Task: estimate the SevenNet-0 (machine-learned potential) result for Sr₂HfFeO₆ (space group Fm3̄m) (under biaxial strain of +1.6% in the (001) plane).
Answer: atomic volume 13.2 Å^3/atom

Task: estimate the PBE result for Co₂AgCu (space group P6̄m2).
Answer: atomic volume 13.1 Å^3/atom

Task: estimate the PBE result for Hf₃N₂ (space group R3m) (under biaxial strain of +1.6% in the (101̄0) plane).
Answer: atomic volume 14.3 Å^3/atom

Task: estimate the r²SCAN result for L11 PtCu (space group R-3m).
Answer: atomic volume 13.6 Å^3/atom

Task: estimate the EAM (force field) result for PtAuCuAl (space group Pmmm) (at 9 GPa) (remark: doubtful: it relaxed to a cell whose proportions differ from the given one's by over 8%).
Answer: atomic volume 14.0 Å^3/atom

Task: estimate the SevenNet-0 (machine-learned potential) result for MgSn2O4 (space group Imma).
Answer: atomic volume 14.2 Å^3/atom

Q: What does PBE give for B13Ge2 (space group R-3m)?
A: The atomic volume is 9.4 Å^3/atom.

Task: estimate the PBE result for Mo₅Si₃ (space group P6₃/mcm) ([0001] axis strained uniaxially by -1%).
Answer: atomic volume 14.5 Å^3/atom
When unstrained Mo5Si3 (I4/mcm) is measured, the volume is 14.17 Å³/atom (diffraction).

Q: What does rigid-ion Morse (force field) give for ZnSn₂O₅ (space group Cmcm)?
A: The atomic volume is 12.9 Å^3/atom.

Q: What does PBEsol give for Ga₃AlO₆ (space group Cm) (under biaxial strain of -0.75% in the (010) plane)?
A: The atomic volume is 10.2 Å^3/atom.

Q: What does SevenNet-0 (machine-learned potential) give for AuCuSn2 (space group Imm2) (+2% biaxial strain in the (010) plane)?
A: The atomic volume is 22.0 Å^3/atom.

Task: estimate the PBE result for AuBiSe₂ (space group P3m1) (2 GPa).
Answer: atomic volume 29.3 Å^3/atom

Q: What does vdW-DF-cx give for MgZnO₂ (space group P3m1) (under biaxial strain of -3% in the (101̄0) plane)?
A: The atomic volume is 9.3 Å^3/atom.

Task: estimate the PBE result for NaSnHBr2 (space group P4/mmm).
Answer: atomic volume 28.3 Å^3/atom

Q: What does PET-MAD-S 1.6+D3(BJ) (machine-learned potential) give for WMoS₃Se (space group P3m1)?
A: The atomic volume is 18.5 Å^3/atom.

Task: estimate the PET-OMAD-S (machine-learned potential) result for rutile WO₂.
Answer: atomic volume 11.0 Å^3/atom
Experiment gives WO2 (P21/c) a volume of 11.09 Å³/atom (diffraction).

Task: estimate the PET-OMat-S (machine-learned potential) result for Nb₃VO₈ (space group Cmmm).
Answer: atomic volume 12.1 Å^3/atom

Task: estimate the PBE result for CSi₇ (space group I4̄2m).
Answer: atomic volume 17.4 Å^3/atom

Task: estimate the PBEsol result for Si₂CGe (space group Cm) ([100] axis strained uniaxially by -2.4%).
Answer: atomic volume 14.8 Å^3/atom

Q: What does LDA give for CoPdNi₂Ge₄ (space group Pm)?
A: The atomic volume is 13.4 Å^3/atom.

Task: estimate the r²SCAN result for OsSb2 (space group Pnnm).
Answer: atomic volume 21.7 Å^3/atom
Measurements on OsSb2 (Pnnm) find a volume of 20.95 Å³/atom (diffraction).

Task: estimate the PBE result for CdHgSe₂ (space group P4̄m2).
Answer: atomic volume 30.6 Å^3/atom

Task: estimate the PBEsol result for Ge₂SbAuTe₅ (space group P3m1).
Answer: atomic volume 26.4 Å^3/atom

Q: What does Stillinger-Weber (force field) give for Hg₂Zn₂SeTe₃ (space group R3m)?
A: The atomic volume is 29.6 Å^3/atom.